DFT results

1. AgCuTa2 (P4mm): HSE06 hybrid DFT density of states within about 0.2 eV of the Fermi energy 0.695 states/eV per atom, avg. Fermi velocity vF 4.716 10⁵ m/s
2. AlFe3V2 (P4/mmm): DFT (PBEsol) lattice parameter along the a axis 2.833 Å, unit cell dimension c 8.479 Å, theoretical density 7.231 g/cm3, avg. NN distance rNN 2.427 Å, average distance between Fe and its 14 nearest neighbours 2.615 Å
3. Mn3Mo (Immm), -2.4% equibiaxial strain in (001): DFT (PBEsol) total magnetic moment per atom 0.75 μB/atom
4. GePd2Si (P4mm): PET-MAD-S 1.6 (machine-learned potential) formation energy from the elements -0.36 eV atom⁻¹
5. Cu4Ni (I4/m), +2.4% equibiaxial strain in (001): HSE03 V/N 11.8 Å³ per atom
6. Cs4Li2Na2Se3Te (Fmm2), at 1.5 GPa: HSE06 hybrid DFT V/N 31.2 Å³ per atom
7. Hf2N3Sc (P-3m1): PET-MAD-S 1.6 (machine-learned potential) modulus of rigidity (Hill average) 152.9 GPa, modulus of elasticity (Hill average) 373.7 GPa, C11 417.8 GPa, C12 115.4 GPa, C13 139.3 GPa, C33 394.6 GPa
8. zinc-blende AsB: M11-L calculated bandgap energy 1.65 eV; vs measured: band gap = 1.82 eV (cubic (zinc blende), single crystal, 300 K, UV-visible absorption)
9. C2InSiTi4 (P-6m2): DFT (PBEsol) resistivity ρ at 300 K 20.3 μΩ·cm
10. PbGe2Si3N8 (R-3m): ωB97X calculated minimum direct energy gap 7.078 eV
11. Ca2PbSn3Te6 (C2): r2SCAN meta-GGA (remark: doubtful) electron effective mass 0.14 m0
12. AuGaNi2 (P4/mmm), -1.2% equibiaxial strain in (001): r2SCAN meta-GGA V/N 12.8 Å³ per atom